compound, symmetry, case, functional, remark, result, expt.
ordered Ga1.5Al0.5NAs, "P3m1, no. 156", "neutral Vac_As defect (next to 3 Al and 1 Ga), 32-site supercell, all Δμ = 0 relative to the elemental phases", DFT (PBE), -, defect formation energy 1.7 eV, -
InGaBAl3N6, "Cm, no. 8", -, DFT-LDA, "doubtful: the cells may differ in a second way, such as a distortion that only some of them made, so their differences needn't come from the stated change", hole mass (harmonic mean over directions) 0.761 m_e, -
RbBr, Pm-3m, "(110) surface, 22.4 Å film", r2SCAN meta-GGA, -, electron affinity 0.8 eV, -
silica (SiO2), "Pna2_1, no. 33", "(100) facet, thickness t = 5.1 Å", r2SCAN meta-GGA, -, ionization energy 8.8 eV, SiO2 (amorphous): ionisation energy 9.4 eV
AlBN2, "P3m1, no. 156", "(11-20) facet, thickness t = 7.1 Å", LAK, doubtful: it includes the strain energy of another functional's geometry, surface energy 1.1 J/m2, -
NaMo3S3 (sodium molybdenum sulfide), "P6_3/m, no. 176", "Ag_Na defect, substitution level 1/4", AM05, doubtful: it includes the strain energy of another functional's geometry, substitution energy 2.6 eV, -
chalcopyrite silver aluminum sulfide, -, "(110) facet, thickness t = 8.0 Å", PW91, -, electron affinity 4.0 eV, -
Cd4MnTe5, I-4, "neutral Te vacancy (next to 4 Cd), 30-atom cell", HSE06 hybrid DFT, -, theoretical widest gap near the Fermi level 2.031 eV; theoretical gap between filled and empty levels 2.031 eV; net spin moment of the cell 15 μB; largest spin moment on one atom 4.474 μB, "undoped Cd0.8Mn0.2Te (alloy, F-43m): band gap 1.9 eV (0 K, band-edge photoluminescence)"
wurtzite AgBr, P63mc, "(11-20) surface, 17.4 Å film", DFT (PBEsol), -, mean distance to the nearest neighbour 2.610 Å; distance between the film's outermost nuclei 15.15 Å; shortest distance between two atoms 2.582 Å, -
ScNbSi4 (scandium niobium silicide), "Amm2, no. 38", "(010) facet, thickness t = 3.6 Å", DFT (PBE), -, surface energy 1.8 J/m2, -
rock-salt scandium nitride, -, "(110) facet, thickness t = 6.3 Å", DFT (PBEsol), -, electron affinity 2.6 eV, -
lanthanum oxyiodide (LaOI), "P4/nmm, no. 129", "2D form, 1-layer", optB86b-vdW, -, electron affinity 3.3 eV, -
Hg2SSe, P3m1, "(11-20) surface, 6.4 Å film", HSE06 hybrid DFT, -, ionization energy 6.2 eV, -
rhombohedral Sb2Se3, R-3m, "sheet, 2 layers", DFT-LDA, -, theoretical smallest direct gap 0.304 eV, "bulk Sb2Se3 (orthorhombic, Pnma): smallest direct gap 1.17 eV (298 K)"
AuHO2, Pmn21, -, HSE06@PBE, -, theoretical smallest direct gap 3.208 eV, -
vacancy-ordered double perovskite rubidium hexachlorozirconate, "Fm-3m, no. 225", -, PET-OMat-S (machine-learned potential), -, energy of formation -2.2 eV/atom, -
sodium bismuth sulfide (NaBiS2), "R-3m, no. 166", "(11-20) facet, thickness t = 8.0 Å", HSE06 hybrid DFT, -, ionization energy 5.2 eV, -
ordered W0.8Mo0.2, "Fmmm, no. 69", "(010) facet, thickness t = 4.5 Å", DFT (PBE), -, work function 4.6 eV, -
HfPtSi2, Pmc21, "(010) surface, 13.6 Å film", DFT (PBE), -, mean distance to the nearest neighbour 2.548 Å; distance between the film's outermost nuclei 12.69 Å; shortest distance between two atoms 2.464 Å, -
rutile ZnF2, P42/mnm, "(110) surface, 10.2 Å film", PBE0@PBE, -, electron affinity 4.1 eV, -
B2 CoGa, "Pm-3m, no. 221", "(110) facet, thickness t = 6.1 Å", DFT (PBE), -, mean distance to the nearest neighbour 2.466 Å; distance between the film's outermost nuclei 4.398 Å; shortest distance between two atoms 2.421 Å, -
Cd3SSe2, Cm, "neutral Cd vacancy (site 1 of 6), 36-atom cell", r2SCAN meta-GGA, -, mean outward shift of the defect site's first shell of neighbours -0.134 Å; largest shift of a host atom 0.222 Å, -
B6N3AsP2, "Cm, no. 8", "Ge_P defect (site 2 of 2), substitution level 1/4", GFN1-xTB (tight binding), -, density of states within about 0.4 eV of the Fermi level 0.056 states/eV per atom, -
ordered HgS0.75Te0.25, "P-4m2, no. 115", "Bi_Hg defect (next to 4 S), dopant: Bi, 6.25%", DFT (PBEsol), -, lattice constant a 4.337 Å; lattice constant c 12.02 Å; mean distance from the doped site to its 4 nearest neighbours 2.717 Å; change in volume per atom 2.285 %, -